Computed values

* Ge<sub>6</sub>LaY<sub>2</sub> [No. 74]: DFT (r2SCAN) calculated band gap 0.00 eV
* F<sub>6</sub>MgSi [No. 148]: r2SCAN0 calculated band gap 11.90 eV
* GeClF3 [R3m]: DD-r2SCANH with spin-orbit coupling calculated band gap 9.94 eV
* Cu<sub>2</sub>Se<sub>4</sub>W [No. 121]: an optimally tuned hybrid with spin-orbit coupling calculated band gap 2.26 eV
* KCdP [Pnma]: HSEsol calculated band gap 1.05 eV
* beta-BrNZr: hybrid DFT (HSE06) calculated band gap 2.36 eV
* CaO<sub>2</sub> [No. 71]: hybrid DFT (HSE06) calculated band gap 4.13 eV
* Li<sub>5</sub>SbSnZn [No. 160]: hybrid DFT (HSE06) calculated band gap 0.28 eV
* LaNa<sub>2</sub>P<sub>3</sub>Zn<sub>2</sub> [No. 139]: hybrid DFT (HSE06) calculated band gap 0.46 eV
* Li<sub>3</sub>O<sub>4</sub>V [No. 121]: DD-r2SCANH calculated band gap 7.54 eV [experiment: Li3O4V (Pmn21): optical gap = 3.87 eV (single crystal, UV-visible transmission edge)]
* CsORb [No. 62]: hybrid DFT (HSE06) calculated band gap 3.46 eV
* AcBa<sub>2</sub>BiO<sub>6</sub> [No. 87]: hybrid DFT (HSE06) calculated band gap 3.58 eV